Benchmark for Li2H6PtO6 (P-3)

### Lattice constant a
| source | value | notes |
|---|---|---|
| experiment | 5.341 Å | - |
| HSE06+D3 | 5.311 Å | calculated |
| r²SCAN+D3(BJ) | 5.294 Å | calculated |